DFT results

crystal	space group	system	experiment	functional	remark	result
MgZnGa4O8	F-43m	-	-	PBE+D3	doubtful: it includes the strain energy of another functional's geometry	enthalpy of formation -2.04 eV per atom
fcc Au	-	-	volume = 16.88 Å³/atom (293 K, diffraction)	DFT (PBEsol)	-	volume per atom 17.0 Å³ per atom
Al4B4As5PSb2	P1, No. 1	-	-	SevenNet-0 (machine-learned potential)	-	volume per atom 19.0 Å³ per atom
ε-In2S3	-	-	-	r2SCAN meta-GGA	-	isotropic shear modulus μ (Hill approximation) 27.58 GPa; Young's modulus E in the Hill approximation 74.49 GPa; C11 131.7 GPa; C12 74.10 GPa; C13 54.68 GPa; C33 121.2 GPa
Cu2WS2Se2	Fmm2, No. 42	freestanding sheet, number of layers: 1	-	PBE+D3(BJ)	doubtful: differences from other cells or methods may come from unequal k-meshes, smearings or other settings	average electron effective mass 1.17 m_e
Mg2Sn2As3	R3m	(11-20) surface, 6.1 Å film	-	DFT (PBEsol)	-	DOS near EF (about ±0.2 eV) 0.260 states/eV per atom
Mn6CuAlC2	P4/mmm, No. 123	Li_Mn center (site 1 of 3), 1 of 24 replaced	-	DFT (PBEsol)	-	DOS near EF (about ±0.4 eV) 0.842 states/eV per atom; spin polarization around the Fermi energy -9.01 %; net μ_spin per cell 35.73 μB; largest atomic spin magnetic moment 2.253 μB
SnGeSiN4	-	(100) surface slab, thickness ≈ 14 Å, indices referred to the ordered cell	-	r2SCAN meta-GGA	-	E_vac − E_CBM 4.91 eV
Ge3Si7	P1, No. 1	V_Ge⁰ center (site 2 of 3), Ge-rich case, periodic cell with 30 atoms	-	DFT (PBE)	doubtful	energy of formation 2.97 eV
spinel NiCo2S4	-	As_S center, 12.5% As-doped	-	DFT (PBEsol)	-	DOS near EF (about ±0.4 eV) 0.431 states/eV per atom
Mg3ZnCd2Te6	P31m, No. 157	-	-	PET-OMat-S (machine-learned potential)	-	isotropic shear modulus μ (Hill approximation) 13.62 GPa; Young's modulus E in the Hill approximation 36.21 GPa; maximum zone-centre vibrational frequency of the computational cell 243.3 cm-1; ΔH_mix relative to MgZnTe2 (P3m1) and MgCdTe2 (P3m1) -3.097 meV atom⁻¹; νH 0.329; longitudinal wave velocity of the polycrystalline aggregate 3.425 km/s
FeCo2Ni	Cmmm	Al substituting for Ni, 12.5% Al	-	DFT (PBE)	-	DOS near EF (about ±0.4 eV) 1.097 states/eV per atom; spin polarization around the Fermi energy -59.41 %; net μ_spin per cell 50.21 μB; largest atomic spin magnetic moment 2.567 μB